Calculated properties

crystal; symmetry; case; measured; theory; remark; result
Na; Im-3m; -; shear modulus = 2.53 GPa (bcc, 298 K), Young's modulus = 3.9 GPa (polycrystal, 295 K, nanoindentation), C11 = 7.3 GPa (cubic, single crystal, 298 K, adiabatic), C12 = 6.1 GPa (bcc, single crystal, 298 K); PBE+D4; -; "density of electronic states g(E) within roughly 0.2 eV on either side of the Fermi level 0.449 states/eV per atom; average Fermi velocity 11.03 10⁵ m/s; isotropic shear modulus μ (Hill approximation) 2.84 GPa; Young's modulus (Voigt–Reuss–Hill average) 7.59 GPa; C11 8.76 GPa; C12 7.30 GPa"
TaVSe5; I4mm; P = 1 GPa; -; vdW-DF-cx; -; density of electronic states g(E) within roughly 0.2 eV on either side of the Fermi level 0.655 states/eV per atom
Ag4PdCuSn2; Pm; +0.75% isotropic strain within the (001) plane; -; GGA-PBEsol; -; "density of electronic states g(E) within roughly 0.2 eV on either side of the Fermi level 0.303 states/eV per atom; E(ε) − E(0) 0.874 meV atom⁻¹; mean in-plane normal stress in the tension-positive convention 1.097 GPa"
A15 Nb3Al; Pm-3n; -3% biaxial strain in the (001) plane; -; SCAN; -; density of electronic states g(E) within roughly 0.2 eV on either side of the Fermi level 1.084 states/eV per atom
fcc Ag; -; -3% uniaxial strain parallel to [110]; -; GGA-PBE; -; "density of electronic states g(E) within roughly 0.2 eV on either side of the Fermi level 0.260 states/eV per atom; average Fermi velocity 14.23 10⁵ m/s"
TiNb2TaC4; P2/m; +3.6% strain along the [010] axis, no transverse cell relaxation; -; GGA-PBEsol; -; "density of electronic states g(E) within roughly 0.2 eV on either side of the Fermi level 0.356 states/eV per atom; E(ε) − E(0) 24.00 meV atom⁻¹; uniaxial stress σ (positive in tension) 18.82 GPa"
CdCuH2F2; Cmmm; -; -; GGA-PBEsol; -; density of electronic states g(E) within roughly 0.2 eV on either side of the Fermi level 0.242 states/eV per atom
LaZn3Si2; P6/mmm; -; -; DFT-LDA; -; density of electronic states g(E) within roughly 0.2 eV on either side of the Fermi level 0.425 states/eV per atom
SnSi3C2Ge2; Cmm2; P = 5 GPa; -; r²SCAN; -; density of electronic states g(E) within roughly 0.2 eV on either side of the Fermi level 0.190 states/eV per atom
WTi3Si4; Pmm2; -1% isotropic strain within the (001) plane; -; GGA-PBE; -; "density of electronic states g(E) within roughly 0.2 eV on either side of the Fermi level 0.551 states/eV per atom; E(ε) − E(0) 2.895 meV atom⁻¹; mean in-plane normal stress in the tension-positive convention -2.688 GPa"
GeSiPAs; R3m; -; -; rev-vdW-DF2; -; "density of electronic states g(E) within roughly 0.2 eV on either side of the Fermi level 0.299 states/eV per atom; average Fermi velocity 9.920 10⁵ m/s"
TaMoB4; Pmmm; -; -; DFT-LDA; -; density of electronic states g(E) within roughly 0.2 eV on either side of the Fermi level 0.379 states/eV per atom
Nb3Cr2N5; C2/m; biaxially strained by +3.6% in the (100) plane, cell otherwise fixed; -; GGA-PBE; -; "density of electronic states g(E) within roughly 0.2 eV on either side of the Fermi level 0.534 states/eV per atom; spin polarization P close to the Fermi level 23.07 %; largest on-site spin moment 2.357 μB; E(ε) − E(0) 47.67 meV atom⁻¹; mean in-plane normal stress in the tension-positive convention 18.73 GPa"
TiWCN; P3m1; -; -; GGA-PBE; -; "density of electronic states g(E) within roughly 0.2 eV on either side of the Fermi level 0.318 states/eV per atom; average Fermi velocity 2.361 10⁵ m/s; spin polarization P close to the Fermi level -12.47 %; largest on-site spin moment 0.424 μB"
GeSc2Se2Te2; R-3m; P = 2 GPa; -; DFT-LDA; -; density of electronic states g(E) within roughly 0.2 eV on either side of the Fermi level 0.829 states/eV per atom
Pb2CuZnO4; P4/mmm; lattice parameters set to Pb2CuCdO4 values; -; GGA-PBE; -; density of electronic states g(E) within roughly 0.2 eV on either side of the Fermi level 0.099 states/eV per atom
Cu2TeSe; P-6m2; -; -; revPBE; -; density of electronic states g(E) within roughly 0.2 eV on either side of the Fermi level 0.620 states/eV per atom
CsCl-type SiRu; -; biaxially strained by +1.6% in the (001) plane, cell otherwise fixed; -; AM05; -; "density of electronic states g(E) within roughly 0.2 eV on either side of the Fermi level 0.123 states/eV per atom; E(ε) − E(0) 12.62 meV atom⁻¹; mean in-plane normal stress in the tension-positive convention 9.833 GPa"
Ga2NP; P3m1; -; -; r²SCAN; -; density of electronic states g(E) within roughly 0.2 eV on either side of the Fermi level 0.064 states/eV per atom
PbSiBi2; P3m1; -; -; GGA-PBEsol; doubtful; density of electronic states g(E) within roughly 0.2 eV on either side of the Fermi level 0.285 states/eV per atom
SrRuO3; I4/mcm; +1.5% uniaxial strain along [100]; unstrained SrRuO3 (perovskite, Pnma): ordered moment = 1.4 μB (for Ru, neutron diffraction); GGA-PBE; -; "density of electronic states g(E) within roughly 0.2 eV on either side of the Fermi level 0.475 states/eV per atom; spin polarization P close to the Fermi level -27.46 %; largest on-site spin moment 1.224 μB"
FeCuO4; -; 2D sheet; -; DFT-LDA; -; "density of electronic states g(E) within roughly 0.2 eV on either side of the Fermi level 0.448 states/eV per atom; spin polarization P close to the Fermi level 12.24 %; largest on-site spin moment 1.930 μB"
CoPtPd2Si4; Pm; +1.5% strain along the [001] axis, no transverse cell relaxation; -; revPBE; -; density of electronic states g(E) within roughly 0.2 eV on either side of the Fermi level 0.277 states/eV per atom
MgLa3; Pm-3m; -; -; r²SCAN; -; density of electronic states g(E) within roughly 0.2 eV on either side of the Fermi level 1.248 states/eV per atom